DFT (PBEsol) run on Pb₄Te₃Se (space group Pm3̄m), with the lattice vectors of Ba₄Te₃Se finished: calculated E_g (direct) = 0.546 eV
rev-vdW-DF2 run on Cd₂PI (space group P3m1), (0001) plane strained biaxially by -1.6% finished: wavenumber of the lowest-lying optical phonon at the Brillouin zone centre (negative if imaginary) = 27.10 cm^-1
DFT (PBEsol) run on ScNbGa2Sb2 (space group Amm2) finished: a-axis lattice constant = 3.931 Å, lattice parameter b = 3.941 Å, lattice constant c = 15.01 Å, ρ = 7.440 g/cc, average distance from each atom to its closest neighbor = 2.803 Å, d_min(Nb–first shell) = 2.881 Å
PBE+D3(BJ) run on ZrTiTe₄ (space group Cmc2₁) finished: formation energy = -0.63 eV/atom
DFT (PBE) run on NbMoCo₆ (space group P6̄m2), ε_[0001] = -1.5%, uniaxial (remark: doubtful) finished: N(E) within ~0.2 eV of E_F = 0.823 states/eV per atom
DFT (PBEsol) run on Mg₂ZnO₃ (space group C2/m), (001) plane strained biaxially by -0.75% finished: calculated bandgap energy = 2.73 eV
DFT (PBEsol) run on Ni₃Sb₂PCl (space group C2) finished: a-axis lattice constant = 10.94 Å, lattice parameter b = 7.738 Å, lattice constant c = 7.689 Å, ρ = 6.973 g/cc, average distance from each atom to its closest neighbor = 2.301 Å, β (conventional cell) = 134.6 deg
HSEsol run on InAlAsSb (space group P3m1) finished: calculated bandgap energy = 0.65 eV
PET-OMAD-S (machine-learned potential) run on Y6InAlN8 (space group P-42m) finished: arithmetic mean of the Voigt and Reuss shear moduli = 32.95 GPa, VRH-averaged elastic modulus E = 90.69 GPa, C11 = 161.2 GPa, C12 = 105.0 GPa, C13 = 110.1 GPa, C33 = 132.1 GPa
DFT-LDA run on SnGeSi₂P₄ (space group I4̄) finished: N(E) within ~0.2 eV of E_F = 0.354 states/eV per atom
HSE06@PBE run on K₅AuAs₂ (space group P6₃/mmc), (101̄0) plane strained biaxially by -0.8% finished: calculated E_g (direct) = 1.112 eV
DFT-LDA run on zinc-blende AlSb, under 4.5 GPa pressure (remark: without LO-TO splitting) finished: highest optical phonon frequency at Γ = 348 cm^-1; vs observed: AlSb (F-43m) at ambient pressure: highest zone-centre phonon = 319 cm⁻¹ (infrared reststrahlen reflectivity)
DFT (PBE) run on MgNiZn (space group Imma) finished: N(E) within ~0.2 eV of E_F = 0.437 states/eV per atom
DFT (PBE) run on Ta₂NbWSe₈ (space group P2/m) finished: formation energy = -0.49 eV/atom
RPBE+D3 run on Ag2I3 (space group R-3c), at 4.5 GPa finished: N(E) within ~0.2 eV of E_F = 0.915 states/eV per atom
GFN1-xTB (tight binding) run on rock-salt BeTe finished: atomic volume = 17.4 A^3/atom